crystal, space group, case, method, remark, average volume per atom [Å³/atom], experiment
Ga2AlN2Sb, "P3m1, no. 156", -, MACE-MPA-0 (machine-learned potential), -, 16.6, -
Mg2CdZnO4, P4mm, -, PBEsol, -, 10.6, -
orthorhombic calcium titanium oxide, -, +1% uniaxial strain along [001], PBEsol, -, 11.0, unstrained CaTiO3 (Pnma): volume = 11.18 Å³/atom (diffraction)
ordered Cd0.5Zn0.5Te, "P-4m2, no. 115", -1.5% uniaxial strain along [100], PBE, -, 33.0, -
ordered In0.5Al0.5P0.5As0.5, "R3m, no. 160", +2% biaxial strain in the (0001) plane, PBEsol, -, 24.7, -
Li2IrReO6, "R3, no. 146", -, PBEsol, -, 9.9, -
TaWMo2Ge4Si4, "Imm2, no. 44", at 5 GPa, PBE, -, 14.4, -
HfZrH4, Imma, -, PBEsol, "doubtful: the cells may differ in a second way, such as a distortion that only some of them made, so their differences needn't come from the stated change", 8.7, -
La2AuGe3Si3, Amm2, -, PBEsol, -, 21.0, -
As, Im-3m, -, MS2, -, 17.8, "As (R-3m): volume = 21.52 Å³/atom (299 K, diffraction)"
SiGe, R3m, -0.5% biaxial strain in the (11-20) plane, PBEsol, -, 21.1, -
Li8S3O, "Pm-3m, no. 221", +1.5% biaxial strain in the (001) plane, PBEsol+D3(BJ), -, 13.1, -
GeY2Sb2Te7, "P3m1, no. 156", -1.5% biaxial strain in the (0001) plane, rev-vdW-DF2, -, 31.4, -
CSi3, "P3m1, no. 156", -0.5% uniaxial strain along [0001], PBE, -, 14.8, -
SbBiSeTe2, "R3m, no. 160", -, LDA, -, 30.3, -
WTi2VO8, "C222, no. 21", +3.6% uniaxial strain along [010], PBEsol, -, 11.6, -
GaN (gallium(III) nitride), "P6_3/mmc, no. 194", at 1.5 GPa, r²SCAN+rVV10, -, 14.6, GaN (P63mc) at ambient pressure: volume = 11.52 Å³/atom (diffraction)
B2 ruthenium aluminide, -, -1% uniaxial strain along [111], PET-OMAD-S (machine-learned potential), -, 13.1, unstrained RuAl (Pm-3m): volume = 13.39 Å³/atom (diffraction)
Hf2ZrAl, Pmm2, -, PET-MAD-S 1.6 (machine-learned potential), -, 21.0, -
4H-SiC, P63mc, at 2 GPa, Vashishta (force field), -, 10.2, SiC (R3m) at ambient pressure: volume = 10.36 Å³/atom (diffraction)
WNbO4, P-421m, -, CHGNet 0.3.0 (machine-learned potential), doubtful: it relaxed to a cell whose proportions differ from the given one's by over 8%, 12.6, -
TiNbAlC, "P-3m1, no. 164", +1.2% uniaxial strain along [1-100], PET-OMat-S (machine-learned potential), -, 14.5, -
Ru6Ge2Si, P-6, -0.5% biaxial strain in the (0001) plane, LDA, -, 13.6, -
cobalt aluminum oxide spinel, -, -1.2% uniaxial strain along [110], rigid-ion Morse (force field), -, 9.3, -